r2SCAN meta-GGA run on Li2Y2MgZr3N7 (R3m, #160) finished: volume = 11.9 Å³ per atom
Meep, on r2SCAN with the gap of HSE06 run on Sr2In3GaAs4 (P3m1, #156) finished: wire-grid extinction ratio (ER) at λ = 365 nm = 62.2 dB, TM transmittance of the wire-grid polarizer at 365 nm = 58 %
r2SCAN meta-GGA run on CuSi2P3(310) surface (Cmc21, #36) finished: γ_surf = 1.00 J/m2
r2SCAN0 run on CsAlO2 (Fd-3m, #227) finished: volume = 16.5 Å³ per atom; vs experiment: volume = 16.60 Å³/atom (diffraction)
derived from AMSET without the carriers' screening of phonons (r2SCAN's bands fitted to HSE06's, with spin-orbit coupling), and from the phonons' Boltzmann equation (r2SCAN) run on Na6LaSb3 (R-3m, #166) finished: dimensionless figure of merit at 900 K, optimised over electron concentration, with the phonon thermal conductivity scaled from 300 K = 1.02
HSE06 hybrid DFT run on Zn3InPTe3 (R3m, #160), carriers: both finished: minimum same-k energy spacing from the lowest conduction band to the next near the conduction band minimum in HSE06 = 1.15 eV, smallest vertical energy difference, up to 5 eV, between the electron band and the next band near the conduction band edge in HSE06 = 1.15 eV, minimum effective mass of holes over all directions at the HSE06 level = 0.27 m_e, largest eigenvalue of the HSE06 hole effective mass tensor = 2.71 m_e, hole density-of-states effective mass (HSE06) = 0.45 m_e, assured HSE06 hole DOS effective mass = 0.45 m_e
r2SCAN+rVV10 run on SrCaCuSi (R3m, #160) finished: heat of formation = -0.36 eV/atom
r2SCAN meta-GGA run on Mg2Zn3Ga (P63/mmc, #194) finished: heat of formation = -0.14 eV/atom
HSE06 hybrid DFT run on ordered AlSb0.5As0.5 (I-42d, #122) finished: calculated min. direct gap = 1.83 eV
r2SCAN+U run on Cr2TcO6 (P42/mnm, #136) finished: heat of formation = -2.05 eV/atom
HSE06 hybrid DFT run on RhAsSe (P213, #198) finished: calculated VBM–CBM gap = 1.53 eV
r2SCAN+rVV10 run on Ba3PdO4 (I4/mmm) finished: total magnetic moment per atom = 0.00 μB/atom
r2SCAN meta-GGA run on Sc2Si2O7 (P21/c) finished: shear modulus of elasticity = 81 GPa, elastic modulus (E) = 208 GPa; vs experiment: Sc2Si2O7 (beta (type C), C2/m): Young's modulus = 229 GPa (ceramic, 300 K, nanoindentation)
r2SCAN+rVV10, from the optical spectrum run on Y4BiSe3 (Pm-3m, #221) finished: conduction-electron plasma energy = 4.99 eV
r2SCAN+rVV10 run on In4PH4I5 (P-4, #81) finished: energy above the lowest-energy combination of other phases = 67 meV per atom
r2SCAN meta-GGA run on NaBaBr3 (Pnma, #62) finished: r2SCAN-calculated ε_inf = 3.08
r2SCAN+U run on CuBe3AlO5 (P3m1) finished: calculated min. direct gap = 3.51 eV
r2SCAN+rVV10 run on TeSe5(2-10) surface (P1, #1) finished: γ_surf = 0.25 J/m2
r2SCAN meta-GGA run on AgMgF5(100) surface (C2/c, #15) finished: E_vac − E_VBM = 8.97 eV
r2SCAN meta-GGA run on Fe3Zn(111) surface (Fm-3m, #225) finished: work function Φ = 4.14 eV
r2SCAN+rVV10 run on Ca3AgHgN3(110) surface (I4mm, #107) finished: work function Φ = 3.54 eV
r2SCAN meta-GGA run on La4Ir6O19(211) surface (I23, #197) finished: γ_surf = 1.41 J/m2
r2SCAN+rVV10 run on rocksalt LuTe (Fm-3m, #225) finished: total magnetic moment per atom = 0.00 μB/atom
HSE06 hybrid DFT run on Cs3Rb5(SH)4I4 (R3m) finished: calculated min. direct gap = 4.57 eV, calculated band gap in the presence of spin-orbit coupling = 4.42 eV